With GGA-PBEsol, we obtain for Al₂AsSb [No. 115] (ε_[001] = -2.4%, uniaxial) a lattice constant a of 4.224 Å, a lattice constant c of 5.784 Å, a density of 4.033 g/cm³, a mean distance to the nearest neighbour of 2.529 Å, a shortest distance from As to its first shell of neighbours of 2.497 Å and a longest distance from As to its first shell of neighbours of 2.497 Å. Calculations on Zn₂SSe [No. 156] with HSE03 yield a theoretical smallest direct gap of 2.522 eV. With r2SCAN+SOC, we obtain for half-Heusler PtTiGe (at a pressure of 3 GPa) a volume of 17.2 Å³/atom. Calculations on Ir₂AgNi [No. 123] with r2SCAN meta-GGA (remark: without LO-TO splitting) yield a top optical phonon of 234 cm-1. Calculations on NiAs-type magnesium selenide with GGA-PBE yield a volume of 20.9 Å³/atom. With GGA-PBE, we obtain for L12 In₃Sc a volume of 23.1 Å³/atom. Measurements on In3Sc (Pm-3m) find a volume of 22.18 Å³/atom (diffraction). Calculations on Cu3Au-type Ir₃Zr ((001)-plane biaxial strain: +1.5%) with GGA-PBEsol yield a resistivity times mean free path, ρλ (in the basal plane) of 8.050 10⁻¹⁶ Ω m², a resistivity times mean free path, ρλ (along c) of 7.294 10⁻¹⁶ Ω m², an energy relative to the unstrained cell of 8.896 meV/atom and a mean in-plane stress, positive in tension of 6.164 GPa. Calculations on zinc-blende cadmium sulfide with Stillinger-Weber (force field) yield a shear modulus (Hill average) of 41.66 GPa, a Young's modulus (Hill average) of 101.8 GPa, an energy relative to the wurtzite structure of 0.00 meV/atom, a Poisson's ratio (Hill average) of 0.222, a longitudinal speed of sound in a polycrystal of 4.913 km/s and a transverse speed of sound in a polycrystal of 2.937 km/s. As measured, CdS (P63mc) has a shear modulus of 15 GPa, a Poisson's ratio of 0.38, a longitudinal speed of sound of 4.5 km/s (300 K) and a transverse speed of sound of 1.76 km/s. As measured, CdS (hexagonal, P63mc) has a Young's modulus of 42 GPa (293 K, polycrystal average from single-crystal data). Calculations on LiPGeO₄ [No. 82] with GGA-PBEsol (remark: doubtful) yield a hole mass (harmonic mean over directions) of 2.706 m_e. Calculations on ZnO [F-43m] (-3% uniaxial strain along [111]) with SCAN yield a volume of 11.6 Å³/atom. When unstrained ZnO (P63mc) is measured, the volume is 11.90 Å³/atom (293 K, diffraction). With MACE-MPA-0 (machine-learned potential), we obtain for AgCuSn2 [P-3m1] a lowest optical phonon at the zone centre (negative if imaginary) of 77.69 cm⁻¹. Calculations on hcp Sc [P63/mmc] (at 1.5 GPa) with GGA-PBE yield a volume of 24.0 Å³/atom. Experimentally, Sc (P63/mmc) at ambient pressure has a volume of 24.97 Å³/atom (diffraction).